Ta2CaSrO6 (P4/mmm) by vdW-DF-cx → volume per atom 12.9 A^3/atom
GaAl7As4Sb4 (Cm), +1.5% biaxial strain in the (100) plane by DFT (PBEsol) → volume per atom 26.5 A^3/atom
Mg2B (P42/mnm) by DFT (PBE) → volume per atom 17.6 A^3/atom
CuCrS2 (R-3m) by DFT (PBEsol) → volume per atom 17.6 A^3/atom [measured: CuCrS2 (R3m): volume = 16.20 Å³/atom (4 K, diffraction)]
Ni3Pd3FeMn (Amm2), (001) biaxial strain, ε = -1.5% by RPBE → volume per atom 13.4 A^3/atom
polar orthorhombic zirconium dioxide, under uniaxial strain of +2.4% in the [100] direction by DFT (r2SCAN) → volume per atom 11.6 A^3/atom [measured: unstrained ZrO2 (Pca21): volume = 11.28 Å³/atom (diffraction)]
SnZrBa2O6 (Fm-3m) by DFT (PBEsol) → volume per atom 14.3 A^3/atom
In2LuScO6 (I-42m) by SevenNet-l3i5+D3(BJ) (machine-learned potential) → volume per atom 12.8 A^3/atom
NiCoSi (Amm2) by MACE-MPA-0 (machine-learned potential) → volume per atom 11.1 A^3/atom
rock-salt lanthanum monotelluride (Fm-3m) by PBE+D3 → volume per atom 33.3 A^3/atom [measured: volume = 33.11 Å³/atom (diffraction)]
PbAg2Ba (R-3m), under uniaxial strain of -3% in the [0001] direction by DFT (PBE) → volume per atom 30.6 A^3/atom
SnTi3Na8O12 (C2), at 2 GPa by DFT (PBEsol) → volume per atom 11.0 A^3/atom
B2 cesium bromide, (110) biaxial strain, ε = +2.4% by PET-OMAD-S (machine-learned potential) → volume per atom 39.2 A^3/atom
TlMnAg2F7 (Imma) by PBE+U → volume per atom 16.1 A^3/atom
cubic perovskite MoPbO3 (Pm-3m) by DFT (PBE) → volume per atom 13.0 A^3/atom
SnTa (P-3m1) by PET-OMat-S (machine-learned potential) → volume per atom 24.6 A^3/atom
Cd2MgS3 (Pmn21) by DFT (LDA) → volume per atom 23.5 A^3/atom
NaCl-type calcium sulfide by PET-OMAD-S (machine-learned potential) → volume per atom 22.3 A^3/atom [measured: volume = 23.03 Å³/atom (diffraction)]
sodium iron arsenide (NaFeAs) (P4/nmm), (001) biaxial strain, ε = +2.4% by DFT (PBEsol) → volume per atom 17.4 A^3/atom
GdYGe2 (Amm2), +0.5% biaxial strain in the (100) plane by DFT (PBEsol) → volume per atom 22.5 A^3/atom
Sn2PbCaO6 (Pmm2) by PBE+D3(BJ) → volume per atom 13.9 A^3/atom
InYAl4N6 (P3m1) by DFT (PBEsol) → volume per atom 12.4 A^3/atom
ZrTaSi2 (R-3m) by DFT (r2SCAN) → volume per atom 18.2 A^3/atom
Ta4VN5 (P-6m2) by MACE-MPA-0 (machine-learned potential) → volume per atom 10.5 A^3/atom